Mg4SSe3 in Pm, No. 6 | GGA-PBEsol | lattice parameter a: 6.688 angstrom | unit-cell parameter b: 4.168 angstrom | lattice parameter c: 7.226 angstrom | ρ: 3.018 g/cm^3 | average nearest-neighbor distance: 2.509 angstrom | interaxial angle β in the conventional cell: 90.02 °
SbInP2 in Cm | GGA-PBEsol | ρ: 5.257 g/cm^3 | average nearest-neighbor distance: 2.556 angstrom | lattice parameter a: 14.93 angstrom | unit-cell parameter b: 3.980 angstrom | lattice parameter c: 9.539 angstrom | interaxial angle β in the conventional cell: 93.58 °
WMo3S3Te5 in Cm, No. 8, shear strain of +2.4% between the [010] and [001] directions | rVV10 | hole effective mass (harmonic mean over directions): 1.914 mₑ | E_strain: 2.277 meV per atom | σ_shear: 1.286 GPa
Bi in Pmma | GGA-PBEsol | volume: 33.2 A^3/atom; vs lab value: Bi (R-3m): volume 35.38 Å³/atom (diffraction)